First-principles data

DFT (PBE) run on MgPb2S2Se (space group #44), +1% biaxial strain in the (100) plane finished: E_strained − E_unstrained = 1.408 meV atom⁻¹, average in-plane stress (tensile positive) = 0.982 GPa
PBE+D3(BJ)-ATM run on zinc-blende AlN, +1% biaxial strain in the (111) plane finished: atomic volume = 10.6 Å3/atom [experiment: unstrained AlN (P63mc): volume 10.43 Å³/atom (diffraction)]
DFT (PBE) run on BaCa2Bi2 (space group #36) finished: ΔH_f = -0.90 eV atom⁻¹
GFN1-xTB (tight binding) run on face-centered cubic Pt finished: atomic volume = 17.3 Å3/atom [experiment: volume 15.09 Å³/atom (diffraction)]
MS2 run on Pb5HgS3Te3 (space group #156) finished: calculated band-gap energy = 0.22 eV
PBE+D3 run on ordered In0.5Al0.5N (space group #8), +3.6% uniaxial strain along [010], other dimensions held finished: conduction-band effective mass = 0.16 m0
MACE-MPA-0 (machine-learned potential) run on Sr3Ru2SnO9 (space group P4/mmm) finished: ΔH_f = -2.03 eV atom⁻¹
DFT (PBEsol) run on orthorhombic perovskite KNbO3, +2% biaxial strain in the (100) plane finished: largest Nb–ligand distance in the first coordination shell = 2.245 angstrom, relative change in the (100) interplanar spacing = -1.007 %
DFT (PBEsol) run on YSc5N6 (space group #47), -3% biaxial strain in the (001) plane finished: E_strained − E_unstrained = 32.74 meV atom⁻¹, average in-plane stress (tensile positive) = -15.33 GPa
AM05+U run on tetragonal SrTiO3 (space group I4/mcm), -2% biaxial strain in the (001) plane finished: atomic volume = 11.7 Å3/atom [experiment: unstrained SrTiO3 (I4/mcm): volume 11.84 Å³/atom (diffraction)]
LAK run on TiVSi2 (space group #65), at 8 GPa (remark: doubtful) finished: avg. Fermi velocity v_F = 3.911 10⁵ m/s
DFT-LDA run on h-BN (space group #194), +3% biaxial strain in the (0001) plane finished: conduction-band effective mass = 0.50 m0